Simulation summary

[SevenNet-l3i5 (machine-learned potential)] Heusler Co2FeGe, (110) plane strained biaxially by -3%: energy relative to the unstrained structure = 16.11 meV per atom, average of the two in-plane principal stresses (tension taken as positive) = -8.049 GPa
[vdW-DF-cx] KCl2 (No. 12): calculated energy band gap = 2.3 eV
[MACE-MPA-0 (machine-learned potential)] WNb2Cr2N5 (Imm2): volume = 10 Å3/atom
[rSCAN] Cr2MoC (No. 63): average DOS within approximately ±0.2 eV of the Fermi level = 0.707 states/eV per atom
[RPA@r²SCAN] TiTa3 (Fm-3m) (remark: doubtful: it includes the strain energy of another functional's geometry): heat of formation = 0.1 eV atom⁻¹
[DFT-r2SCAN] YGe3 (No. 63): K_0 = 81 GPa
[WC] Pt4Cu3 (R3): average DOS within approximately ±0.2 eV of the Fermi level = 0.815 states/eV per atom
[mBEEF] NaMg3CdP3 (Pmm2): volume = 23 Å3/atom
[DFT-r2SCAN] Ba3SiN3 (No. 148) (remark: doubtful: two programs disagree under PBEsol): heat of formation = -0.9 eV atom⁻¹
[HSE06+D3(BJ)] ordered Zr0.2Ti0.8S2 (No. 164): calculated minimum vertical band gap = 1.218 eV
[rev-vdW-DF2] β-lead monoxide (No. 57), external pressure of 2 GPa: volume = 18 Å3/atom [expt.: PbO (Pbcm) at ambient pressure: volume 19.22 Å³/atom (diffraction)]
[DFT-PBEsol] SnNb (No. 139): average DOS within approximately ±0.2 eV of the Fermi level = 0.747 states/eV per atom, average band velocity magnitude at E_F = 3.666 10⁵ m/s